As measured, WP2 (Cmc21) has a volume of 14.64 Å³/atom (diffraction).
Q: What does DFT (PBEsol) give for WP2 (space group Cmc21)?
A: The cell volume per atom is 14 Å³/atom.

Task: estimate the r2SCAN meta-GGA result for half-Heusler ZnNiSb.
Answer: cell volume per atom 17 Å³/atom

Task: estimate the PBEsol0 result for KIrS2 (space group P-3m1).
Answer: cell volume per atom 20 Å³/atom

Q: What does BEEF-vdW give for orthorhombic Hf2Nb2CN2 (space group Imm2, #44)?
A: The cell volume per atom is 13 Å³/atom.

Task: estimate the r2SCAN meta-GGA result for trigonal MgYAu2Hg2 (space group P-3m1, #164).
Answer: cell volume per atom 21 Å³/atom

Task: estimate the PET-OMat-S (machine-learned potential) result for tetragonal LuCuNO (space group P4/mmm, #123).
Answer: cell volume per atom 12 Å³/atom

Q: What does CHGNet 0.3.0 (machine-learned potential) give for tetragonal Sc2HfVO (space group P4/mmm, #123) (remark: not the ground state)?
A: The cell volume per atom is 18 Å³/atom.

In the lab, SnTe (Fm-3m) shows a volume of 31.55 Å³/atom (diffraction).
Q: What does SCAN+rVV10 give for cubic tin telluride?
A: The cell volume per atom is 31 Å³/atom.

Q: What does r²SCAN+D3(BJ)-ATM+SOC give for monoclinic Ta5Mo (space group P2/m, #10)?
A: The cell volume per atom is 17 Å³/atom.

Task: estimate the r²SCAN+D3(BJ) result for orthorhombic GaB3N2Sb2 (space group Imm2, #44).
Answer: cell volume per atom 16 Å³/atom

Q: What does HSE06 hybrid DFT give for Cs4Sr4AsPBi2 (space group I4mm)?
A: The cell volume per atom is 45 Å³/atom.

Task: estimate the DFT-LDA result for RhCu2In (space group I-4m2).
Answer: cell volume per atom 14 Å³/atom

Task: estimate the MACE-MPA-0 (machine-learned potential) result for rhombohedral ScZn3GaS6 (space group R3m, #160).
Answer: cell volume per atom 21 Å³/atom

Q: What does WC give for tetragonal ordered Li3Sb0.5As0.5 (space group P4/nmm, #129) (m/n superlattice, m = 2, n = 2)?
A: The cell volume per atom is 16 Å³/atom.

Q: What does SCAN+rVV10 give for orthorhombic LaPt4Zn (space group Cmmm, #65)?
A: The cell volume per atom is 18 Å³/atom.

Task: estimate the r2SCAN meta-GGA result for trigonal ordered In0.25Al0.75As (space group P3m1, #156).
Answer: cell volume per atom 24 Å³/atom